Computed values

Calculations on tetragonal ordered Ba1.5Ca0.5Ti2O5 (I4/mmm) with hybrid DFT (HSE06) yield an atomic volume of 13.9 A^3/atom.

With DFT (PBEsol), we obtain for tetragonal Mg6FeS6O2 (I4/mmm) a largest atomic spin magnetic moment of 1.708 Bohr magnetons.

Calculations on cubic MgCuNiIn (F-43m) with DFT (r2SCAN) yield a crystal density of 7.269 g/cc, an avg. NN distance rNN of 2.687 Å, an a of 6.204 Å and a mean bond length between the Cu site and its 8 nearest neighbours of 2.687 Å.

Calculations on triclinic CuAsN2 (P1) with DFT (r2SCAN) yield an atomic volume of 11.8 A^3/atom.

With DFT (LDA), we obtain for tetragonal Cu3GeO4 (I-42m) (remark: doubtful: it includes the strain energy of another functional's geometry) a formation energy from the elements of -1.00 eV atom⁻¹.

With DFT (PBEsol), we obtain for cubic ZrNbMn4 (F-43m) (noncollinear tetrahedral spin configuration) an atomic volume of 13.2 A^3/atom.

With PET-OMAD-S (machine-learned potential), we obtain for hexagonal BaPtO3 (P63/mmc) an atomic volume of 15.1 A^3/atom.

With BEEF-vdW, we obtain for trigonal AgCo4Ni3 (P3m1) ((0001) biaxial strain, ε = -0.75%) a magnetic moment of 1.06 μB/atom.

Calculations on ZnSc2Se4 (R3m) with vdW-DF3-opt2 yield a theoretical smallest direct gap of 1.181 eV. In the lab, ZnSc2Se4 (Fd-3m) shows a band gap of 1.35 eV (powder, diffuse reflectance).

Calculations on tetragonal YTi2N3 (I4/mmm) ((001) biaxial strain, ε = +1%) with DFT (PBEsol) yield an atomic volume of 11.2 A^3/atom.

With DFT (r2SCAN), we obtain for orthorhombic TiPt3Li2 (Cmmm) an atomic volume of 13.8 A^3/atom.

With GW (G0W0@PBE), we obtain for orthorhombic NaS2TaO7 (Cmcm) a strong optical absorption onset E_onset at 10 μm⁻¹ of 5.727 eV, a reflectance at 589 nm of 8.667 %, an index of refraction at 589 nm of 1.834, an extinction coefficient k at 589 nm of 0.000, an index of refraction at 193 nm of 2.448 and an extinction coefficient k at 193 nm of 0.255.